DFT results

Formula	Space group	Case	experiment	Method	Remark	Result
AuPd4Ba2Ge3	#115	neutral Pd-on-Ge antisite defect (PdGe) (4-fold site), 30-atom host supercell	-	DFT-r2SCAN	-	density of states N(E) averaged over approximately EF ± 0.4 eV 0.471 states/eV per atom
Mn3WO6	R-3	neutral O interstitial, 40-atom cell, from the pure elements	-	BEEF-vdW	not the ground state; doubtful: it includes the strain energy of another functional's geometry	defect formation energy -0.9 eV
Ti4Hf2SiGeO16	#71	-	-	DFT-r2SCAN	-	enthalpy of formation -3.2 eV atom⁻¹
Zn8S5Te3	Cm	neutral Te-on-S antisite (site 2 of 5), 32-atom cell, from the pure elements	-	r2SCAN+D4+SOC	doubtful: it includes the strain energy of another functional's geometry	defect formation energy 1.1 eV
AlZnCoRh	#216	-	-	HSE12s	-	calculated bandgap 0.0 eV
(110) BiFeO4 surface	#109	film thickness 4.8 Å	-	DFT-HSE06	-	calculated bandgap 0.9 eV
Ca2Y4AlGaO2	I4/mmm	-	-	mBEEF	-	enthalpy of formation -1.5 eV atom⁻¹
(11-20) YLi2O6I surface	#148	film thickness 7.7 Å	-	DFT-HSE06	-	valence band maximum below the vacuum level 7.3 eV
(001) Ni7Pt5 surface	#12	film thickness 16.4 Å	-	HISS	doubtful: it includes the strain energy of another functional's geometry	γ_surf 1.9 J m-2
Cd2GeAs4	Pnma	Cu substituting for Cd, 1 in 8	-	DFT-r2SCAN	-	energy of substitution 0.8 eV
LaScGe2O7	C2	neutral O interstitial, 33-atom cell	-	DFT-HSE06	-	maximum change in position of a host atom 0.354 Å
ordered Ga0.2Al0.8N	#8	neutral vacancy on the Ga sublattice (VGa), 50-atom host supercell, chemical potentials taken from the elemental phases	-	r2SCAN+D3(BJ)	doubtful: it includes the strain energy of another functional's geometry	defect formation energy 7.7 eV
AuPd4Sc5	#123	neutral vacancy on the Pd sublattice (VPd) (site 1 of 2), 40-atom host supercell, chemical potentials taken from the elemental phases	-	DFT-r2SCAN	doubtful	defect formation energy 2.2 eV
Mo2CrIr5	Amm2	-	-	DFT-HSE06	-	density of states N(E) averaged over approximately EF ± 0.4 eV 0.481 states/eV per atom
Zr4N3	#2	C dopant on a N site (CN) (site 1 of 2), 1 out of 12	-	DFT-HSE06	-	energy of substitution 1.5 eV
(11-20) GaZnTi surface	#187	film thickness 16.7 Å	-	rev-vdW-DF2	-	work function 4.7 eV
Al2Mo5Ti	#115	Cd dopant on an Al site (CdAl), 1 out of 8	-	r2SCAN+D3(BJ)-ATM	-	density of states N(E) averaged over approximately EF ± 0.4 eV 0.651 states/eV per atom
Ru2CoAg	P3m1	-	-	AM05	-	net spin moment 0.3 Bohr magnetons per atom
AlCu2Ta	#123	-	-	DFT-HSE06	-	density of states N(E) averaged over approximately EF ± 0.4 eV 0.383 states/eV per atom
Zr4AlIn	Amm2	-	-	DFT-r2SCAN	-	bulk elastic modulus 106 GPa
LaAsS	Pnma	(010) surface, 3.9 Å film	-	PET-OMat-S (machine-learned potential)	-	γ_surf 0.6 J m-2
(100) Sn2La4O surface	#139	film thickness 7.2 Å	-	DFT-HSE06	-	calculated bandgap 0.0 eV
Sc3Si5	P31m	Al substituting for Si (6-fold site), 1 in 15	-	DFT-r2SCAN	-	density of states N(E) averaged over approximately EF ± 0.4 eV 0.328 states/eV per atom
kesterite Cu2ZnGeS4	I-4	P substituting for Ge, 1 in 5	undoped Cu2ZnGeS4 (I-4): band gap 2.11 eV (10 K, optical transmission)	vdW-DF2	doubtful: the moment doesn't fit the electron count, so bands are partly filled on this k-mesh	calculated largest spacing between adjacent energy levels near the Fermi level 0.308 eV; calculated energy gap between occupied and unoccupied states 0.000 eV
AuZr8	#139	-	-	DFT-r2SCAN	-	unit-cell edge length a 9.615 Å; c-axis length 4.344 Å; mass density 7.664 g cm⁻³; mean NN distance 3.132 Å; shortest interatomic distance 3.131 Å
SnNa2F6	#162	O dopant on a F site (OF), 1 out of 36	-	DFT (LDA)	doubtful: it includes the strain energy of another functional's geometry	energy of substitution 3.9 eV
InPd6Y2	#164	-	-	DFT-HSE06	-	atomic volume 19 Å³ per atom
SnBa2O4	#40	-	-	HSE06+BSE	-	real part of the complex refractive index at 589 nm with excitonic effects 1.980
LaScGa2	P4/mmm	Hf substituting for La, 1 in 8	-	HSEsol	-	density of states N(E) averaged over approximately EF ± 0.4 eV 0.449 states/eV per atom
ScRhAu2	I4/mmm	(100) surface, 5.8 Å film	-	DFT-PBEsol	doubtful	density of states N(E) averaged over approximately EF ± 0.2 eV 0.802 states/eV per atom
SnGe3	Imm2	(010) surface, 6.8 Å film, hydrogen-capped	-	DFT-r2SCAN	-	nucleus-to-nucleus film thickness excluding hydrogen atoms 4.285 Å; closest contact distance among atoms other than hydrogen 2.444 Å
La2SiBr2	#12	-	-	PBEsol+D3	doubtful: the gap is so narrow that the bands may be crossed or inverted	calculated bandgap 0.1 eV